Simulation summary

compound; space group; case; method; result; expt.
tetragonal FePt3Cd2 intermetallic; P4/mmm, no. 123; -; GGA-PBEsol; enthalpy of formation -0.27 eV per atom; -
trigonal Ni2Au intermetallic; P-3m1, no. 164; -; r²SCAN; computed band gap 0.00 eV; -
tetragonal silver indium aluminum telluride (AgInAl2Te4); I-4, no. 82; -; GGA-PBEsol; enthalpy of formation -0.20 eV per atom; -
chalcopyrite zinc germanium diarsenide; I-42d, no. 122; pressure: 0.5 GPa; HSE; cell volume per atom 22.6 A^3/atom; ZnGeAs2 (I-42d) at ambient pressure: volume = 22.40 Å³/atom (diffraction)
tetragonal AuLa2LiO2Se2; P-4m2, no. 115; -; GGA-PBEsol; computed band gap 1.22 eV; -
hexagonal niobium gallium carbide (Nb4GaC3); P6_3/mmc, no. 194; -; WC; density of states within about 0.4 eV of the Fermi energy 0.310 states/eV per atom; -
tetragonal MgSc2Ru intermetallic; P4/mmm, no. 123; -; HSE12s; "density of states within about 0.2 eV of the Fermi energy 0.325 states/eV per atom; mean Fermi velocity ⟨v_F⟩ 4.776 10⁵ m/s; Hill shear modulus 48.57 GPa; Young's modulus (Voigt–Reuss–Hill average) 119.6 GPa; stiffness matrix element C11 206.2 GPa; stiffness matrix element C12 26.44 GPa"; -
tetragonal samarium rhodium phosphide (SmRhP); I4_1md, no. 109; -; GGA-PBEsol; enthalpy of formation -1.16 eV per atom; -